Simulation summary

When CaNPZn (P4/nmm) is calculated with HSE03, the mean atomic volume is 15.9 Å^3/atom. When F₆GaIn₂Na (R3̄m) is calculated with r²SCAN, the hole effective mass mh* harmonically averaged over directions is 1.877 m0. When Ag2ScBO4 (I-4) is calculated with SevenNet-0 (machine-learned potential), the incompressibility is 126 GPa. We ran RS-DDH on CuPt-ordered AlInP₂ (at 6 gigapascals) and found that its calculated minimum direct band gap is 2.689 eV. When Al0.5In0.5P (alloy, F-43m) is measured, the smallest direct gap is 2.69 eV (film, 5 K). When TiV₁₀Zr (C2/m) is calculated with r²SCAN+SOC, the density of states N(E) averaged over approximately EF ± 0.4 eV is 1.571 states/eV per atom. When trigonal BaSi2 (P-3m1) (+1.5% biaxial strain in the (10-10) plane) is calculated with GGA-PBEsol, the density of states N(E) averaged over approximately EF ± 0.2 eV is 0.364 states/eV per atom, the mean Fermi velocity ⟨vF⟩ is 5.811 10⁵ m/s, the strain energy per atom is 3.497 meV per atom and the mean in-plane stress σ∥ (positive = tensile) is 1.365 GPa. When Pb₄S₃Se₃Zn₂ (C2/m) is calculated with LDA (remark: doubtful: it includes the strain energy of another functional's geometry), the ΔHf is -0.47 eV per atom. We ran GGA-PBEsol on NbSc₂Zn (P4/mmm) (biaxial ε∥ = -3.6%, (100) plane) and found that its mean atomic volume is 18.2 Å^3/atom. When CaIn₂Pt (Cmcm) is calculated with HSE, the density of states N(E) averaged over approximately EF ± 0.4 eV is 0.341 states/eV per atom. We ran mTASK on AlBiCl₆ (P312) and found that its calculated energy band gap is 5.15 eV. We ran HSE on Cr2PtAu5 (I4/mmm) and found that its calculated energy band gap is 0.00 eV. We ran WC on AsCa₂Cd₂ClS₂ (Imm2) (lattice parameters set to Ca₂Mg₂AsS₂Cl values) and found that its calculated energy band gap is 0.82 eV.